Simulation summary

| crystal | space group | case | method | remark | result | measured |
|---|---|---|---|---|---|---|
| ordered PbZr0.5Hf0.5O3 | Pmm2, #25 | - | SevenNet-l3i5 (machine-learned potential) | - | atomic volume 14.9 A^3/atom | - |
| ordered Mg0.5Zn0.5SnO2 | P4mm, #99 | - | r2SCAN | - | conduction-band effective mass 0.37 m0 | - |
| ordered Hf0.5Ti0.5Si | P21/m, #11 | shear strain of +3.38% between the [010] and [100] directions | PBE | - | avg. NN distance r_NN 2.514 angstrom; min. Si–1NN distance 2.392 angstrom; distance from Si to its farthest first-shell neighbor 2.842 angstrom | - |
| ordered GaTe0.25Se0.5S0.25 | P3m1, #156 | (0001)-plane biaxial strain: -4.5%, cell clamped out of plane | PBE+D2 | doubtful: the gap is so narrow that the bands may be crossed or inverted | theoretical direct band gap 0.520 eV | - |
| GePbCSn | P3m1, #156 | - | PBEsol | - | atomic volume 22.0 A^3/atom | - |
| FeMg2TaO6 | Fm-3m, #225 | - | PBEsol | - | formation energy per atom -2.00 eV/atom | - |
| In2GaAs3 | Cc, #9 | - | PBE | - | min. Ga–1NN distance 2.506 angstrom; distance from Ga to its farthest first-shell neighbor 2.530 angstrom | - |
| trigonal tellurium | P3121, #152 | - | PBE+D3(BJ) | - | atomic volume 31.8 A^3/atom | volume = 34.00 Å³/atom (diffraction) |